Simulation summary

| crystal | symmetry | case | functional | remark | computed E_g [eV] | experimental value |
|---|---|---|---|---|---|---|
| TaVGe₂Si₂ | Cm, monoclinic | - | DFT-PBE | - | 0.0 | - |
| Na₂SnWO₆ | R3̄, rhombohedral | - | DFT-PBEsol | - | 2.9 | - |
| YInN₂ | R3̄m, rhombohedral | - | LDA (VWN) | - | 1.7 | - |
| W3MoGeSi7 | I4mm | +3% biaxial strain in the (110) plane | DFT-PBEsol | - | 0.0 | - |
| InPb | Pm-3m | - | DFT-PBEsol | - | 0.0 | InPb (phase not stated): band gap 0 eV (a metal, no gap) |
| WCrO6 | P4/mmm | - | PBEsol+U | - | 0.0 | - |
| rhombohedral KNbO3 | R3m | - | DFT-PBEsol | - | 1.9 | - |
| V₂NbMoO₈ | Cmmm, orthorhombic | under uniaxial strain of +1.6% in the [001] direction, other dimensions fixed | DFT-PBEsol | - | 0.0 | - |
| AgBiO₂ | P4mm, tetragonal | at 1.5 GPa | DFT-PBEsol | - | 0.0 | - |
| Sr2AuCrO4 | P4/mmm | - | DFT-PBE | not the ground state | 0.0 | - |
| InCuSn₂ | P6̄m2, hexagonal | - | DFT-PBE | - | 0.0 | - |
| Cd₂SnGeO₆ | R3, rhombohedral | - | DFT-PBEsol | - | 0.8 | - |
| hexagonal H₄NF | - | - | DFT-HSE06 | - | 7.8 | - |
| zincblende CdS | - | - | MS2 | - | 1.4 | band gap 2.4 eV (sphalerite) |
| BaPbTi₂O₆ | Pmm2, orthorhombic | biaxial ε_∥ = +1.5%, (001) plane | DFT-PBE | - | 1.8 | - |
| LuNbO4 | Cmmm | on the lattice of LaNbO4 | DFT-PBE | - | 2.1 | - |
| GeSiO₃ | Pm3̄m, cubic | - | revPBE | - | 2.6 | - |
| BaAlGeH | P3m1, trigonal | ε_[0001] = -0.75%, uniaxial | PBE0@PBE | - | 1.7 | - |
| wurtzite SiGe | P6₃mc, hexagonal | biaxial ε_∥ = +2%, (0001) plane | DFT (LDA) | doubtful: the gap is so narrow that the bands may be crossed or inverted | 0.0 | Si0.5Ge0.5 (alloy, amorphous): optical gap 1.43 eV (film, hydrogenated a-Si,Ge:H, about 50 at.% Ge, magnetron sputtered, Tauc plot) |
| Pb2SSe | R-3m | at 2 GPa | PW91 | - | 0.4 | PbS0.5Se0.5 (alloy, Fm-3m) at ambient pressure: band gap 0.33 eV (300 K) |
| Ti₂MnFe | P4/mmm, tetragonal | - | DFT-PBEsol | - | 0.0 | - |
| sulvanite-type Cu3TaS4 | P-43m | on the lattice of Cu3TaSe4 | r²SCAN+rVV10 | - | 2.1 | unstrained Cu3TaS4 (P-43m): optical gap 2.7 eV (at an unstated temperature, by optical absorption) |
| CsRbSnF₆ | P3m1, trigonal | (101̄0) plane strained biaxially by +2%, remaining dimensions unchanged | PBEsol+D3(BJ) | - | 5.4 | - |
| PtHf₃C₃Sn | P3m1, trigonal | at 6 GPa | AM05 | - | 0.0 | - |
| HfZr₄C₂N₃ | R3̄m, rhombohedral | - | DFT-PBE | - | 0.0 | - |
| MnFe₂Co₄Ni₅ | Pmmm, orthorhombic | ε_[001] = +1.2%, uniaxial | DFT-PBEsol | - | 0.0 | - |
| stannite Cu₂ZnGeSe₄ | - | - | mBJ | - | 0.3 | Cu2ZnGeSe4 (phase not stated): band gap 1.6 eV (direct) |
| PtCu₃ | P4/mmm, tetragonal | - | DFT-r2SCAN | - | 0.0 | PtCu3 (disordered fcc (A1), Fm-3m): band gap 0 eV (metallic, no gap) |
| LaBiAl₂O₆ | P4₂/mcm, tetragonal | - | HSEsol | - | 3.9 | - |
| GeSi₄C₅ | P3m1, trigonal | lattice parameters set to SnSi₄C₅ values | DFT-r2SCAN | - | 2.1 | - |
| alpha-PbO | P4/nmm, tetragonal | - | vdW-DF2 | - | 1.6 | band gap 1.9 eV (litharge (α, tetragonal)) |
| ZrSiO₄ | P4̄2₁m, tetragonal | - | DFT-PBE | - | 2.7 | ZrSiO4 (I41/amd): band gap 7.1 eV (estimate from synchrotron-excited luminescence spectra) |